Within GGA-PBEsol, CrSn₂ [P6₂22] is found to have a mean density of states in a window of roughly ±0.2 eV centred on E_F of 0.719 states/eV per atom, a near-E_F spin polarization of 14.58 % and a largest on-site spin moment of 2.494 Bohr magnetons. CsZnBiBr₆ [P3̄1c] was studied in PET-MAD-S 1.6 (machine-learned potential), where its elastic stiffness coefficient c44 equals 5.93 GPa, its Poisson's ratio (Voigt–Reuss–Hill average) equals 0.357, its polycrystalline longitudinal elastic wave velocity v_l equals 2.465 km/s, its v_t (polycrystal) equals 1.163 km/s and its Debye temperature from elastic constants equals 114.2 K. Within r2SCAN+D3(BJ), paraguanajuatite (dibismuth triselenide) (-1% strain applied along the [112̄0] axis) is found to have a mean atomic volume of 28.9 Å^3/atom. Experimentally, unstrained Bi2Se3 (R-3m) has a volume of 28.38 Å³/atom (diffraction). Within r²SCAN, Ta₆FeSb₂ [P6̄2m] is found to have a mean density of states in a window of roughly ±0.2 eV centred on E_F of 0.552 states/eV per atom, an arithmetic mean of the Voigt and Reuss shear moduli of 74.40 GPa, an E_Hill of 198.1 GPa, an elastic stiffness coefficient c11 of 311.4 GPa, an elastic stiffness coefficient c12 of 161.2 GPa and an elastic stiffness coefficient c13 of 139.5 GPa.